Computed values

With r2SCAN+rVV10, we obtain for barium gold arsenide (BaAuAs) [P63/mmc, hexagonal] a formation energy per atom of -1.08 eV/atom.
With r2SCAN, we obtain for barium silver germanide (Ba2AgGe) [Amm2, orthorhombic] a density of 5.42 g/cc, an energy above the convex hull of competing phases of 90 meV atom⁻¹, a cohesive energy (E_coh) of 3.14 eV/atom and an electronic DOS g(EF) of 0.66 per eV per atom.
Calculations on TiN on 2.3 nm HfO2 and 0.5 nm SiO2, oxygen plane with 3 N with PBEsol interface line-up with HSE06 oxide band edges yield an effective workfunction of 4.17 eV.
Calculations on Rb2HfTeO6 [Fm-3m] with r2SCAN yield a STH binding energy of 0.38 eV and a self-trapped hole level depth of 1.46 eV.
With r2SCAN+rVV10, we obtain for Tl8Si3Te3S7 [P1] a formation energy per atom of -0.50 eV/atom.
Calculations on niobium beryllium arsenide (Nb4BeAs) [P4/mcc, tetragonal] with r2SCAN yield a total magnetic moment per atom of 0.00 μB/atom.
With PBE, we obtain for barium aluminum germanide (BaAl2Ge2) [I4/mmm, tetragonal] an atomic volume of 23.8 A^3/atom. In the lab, it shows a volume of 23.56 Å³/atom (diffraction).
With the study of a defect (r2SCAN, against HSE06's band edges), we obtain for an antimony atom occupying a tellurium lattice site in diindium tritelluride [Cc, monoclinic] a defect formation energy for a midgap Fermi level, minimized over the allowed atomic chemical potentials of 0.57 eV.